Calculated properties

DFT (r2SCAN) gives the (10-11) surface of Ca3Pt7Al2 (R-3m) (ending in half a plane of Ca over Pt) a work function of 3.3 eV.
DFT (r2SCAN) gives the (001) surface of Sc4RuPt3 (P4/mmm) (ending in Sc over Ru) a work function of 3.0 eV.
DFT (r2SCAN) gives a (10-10) slab of Sc4InN3 (P6_3/mmc, no. 194) (terminated by In (out of Sc2InN2), with 2 Sc (out of Sc4N2), 2 N (out of Sc2InN2), Sc2In (out of Sc2InN2), Sc2N2 (out of Sc4N2), Sc2N2 (out of Sc2InN2) and Sc2InN2 beneath) a work function of 3.0 eV.
DFT (r2SCAN) gives a (110) slab of Sc4AsSe4 (I4/m, no. 87) (terminated by a half layer of As, with Sc beneath) a work function of 4.3 eV.
DFT (r2SCAN) predicts that the (110) surface of L12 TiPt3 (Pm-3m) (ending in half a plane of Pt over TiPt) has a work function of 5.0 eV. Experiment gives TiPt3 (Pm-3m) a work function of 5.02 eV (single crystal, (111) face, ultraviolet photoelectron spectroscopy).
DFT (r2SCAN) gives a (111) slab of ZrCu4Ag (F-43m, no. 216) (Ag-terminated, with Cu beneath) a work function of 4.6 eV.
DFT (r2SCAN) gives the (10-10) surface of SrPdAu4 (P-6m2) (ending in half a plane of Au over 2 Au) a work function of 5.0 eV.
DFT (r2SCAN) predicts that a (10-11) slab of covellite CuS (CuS-terminated, with Cu beneath) has a work function of 5.6 eV.
DFT (r2SCAN) gives the (01-12) surface of NdAu3Al7 (R-3c) (ending in half a plane of Al over Au) a work function of 4.2 eV.
DFT (r2SCAN) gives the (110) surface of Fe2VSn (Fm-3m) (ending in Fe2VSn over Fe2VSn) a work function of 4.5 eV.
DFT (r2SCAN) gives the (221) surface of Mo2IrB2 (Pnnm) (ending in B over Mo2B) a work function of 4.9 eV.
DFT (r2SCAN) predicts that a (10-10) slab of Fe3Co4Ge2 (P-3m1, no. 164) (FeCoGe-terminated, with FeCo2 beneath) has a work function of 4.5 eV.
DFT (r2SCAN) gives a (211) slab of filled skutterudite BaPt4Ge12 (Ge-terminated, with Ge and BaPt2 beneath) a work function of 3.9 eV.
DFT (r2SCAN) gives a (100) slab of Dy2Pd2In (P4/mbm, no. 127) (Pd-terminated, with Dy beneath) a work function of 3.7 eV.
DFT (r2SCAN) gives a (001) slab of Fe11Si (Cmmm, no. 65) (terminated by 3 Fe, with 3 Fe and 3 Fe beneath) a work function of 3.7 eV.
DFT (r2SCAN) gives a (11-21) slab of Sc3Ru3GeP2 (P-62m, no. 189) (terminated by 2 P, with 2 Sc beneath) a work function of 4.1 eV.
r2SCAN+rVV10 gives a (101) slab of AgIn2AsSe2 (I-4m2, no. 119) (As-terminated, with In beneath) a work function of 5.5 eV.
DFT (r2SCAN) gives a (10-10) slab of HfAuGa (P-6m2, no. 187) (Au-terminated, with Hf beneath) a work function of 5.2 eV.
DFT (r2SCAN) predicts that the (110) surface of W4Mo5 (I4/mmm) (ending in WMo2 over W2Mo) has a work function of 4.7 eV.
DFT (r2SCAN) gives a (111) slab of Remeika phase La3Ru4Sn13 (terminated by 3 Sn, with Sn beneath) a work function of 4.2 eV.
DFT (r2SCAN) predicts that a (01-12) slab of Co2Sn3Te3 (R-3, no. 148) (terminated by 2 Sn, with 2 Te beneath) has a work function of 4.6 eV.
DFT (r2SCAN) gives a (001) slab of low-temperature monoclinic BaBiO3 (P2_1/c, no. 14) (O-terminated, with 2 Ba beneath) a work function of 2.5 eV.
DFT (r2SCAN) gives a (100) slab of Ti8ON4 (P-4m2, no. 115) (Ti4ON2-terminated, with Ti4N2 beneath) a work function of 2.9 eV.
DFT (r2SCAN) predicts that a (101) slab of CaPtAs (I4_1md, no. 109) (Ca-terminated, with Ca, Ca and As beneath) has a work function of 3.1 eV.
DFT (r2SCAN) predicts that a (10-10) slab of BaAg5 (P6/mmm, no. 191) (Ag-terminated, with 2 Ag beneath) has a work function of 4.1 eV.
DFT (r2SCAN) predicts that a (130) slab of Sc3IrZn2 (Cmmm, no. 65) (terminated by 3 Sc, with IrZn2 beneath) has a work function of 3.4 eV.
DFT (r2SCAN) predicts that a (0001) slab of Nb3VS6 (P6_322, no. 182) (terminated by 3 S, with 3 Nb beneath) has a work function of 6.2 eV.
DFT (r2SCAN) gives a (10-11) slab of YNi4B (P6/mmm, no. 191) (Ni-terminated, with Ni and 2 Ni beneath) a work function of 4.6 eV.
DFT (r2SCAN) gives the (101) surface of Tb2Ni2Zn (Immm) (ending in half a plane of Zn over Tb) a work function of 3.0 eV.
DFT (r2SCAN) gives the (001) surface of Sc7Si2Te2 (Imm2) (ending in 2 Sc over Sc) a work function of 2.8 eV.
DFT (r2SCAN) predicts that a (10-11) slab of C36 Laves phase HfZn2 (HfZn2-terminated, with Zn beneath) has a work function of 4.3 eV.
DFT (r2SCAN) predicts that a (001) slab of SrRu2Zn2B (P4/mmm, no. 123) (terminated by a half layer of Sr, with Zn beneath) has a work function of 2.1 eV.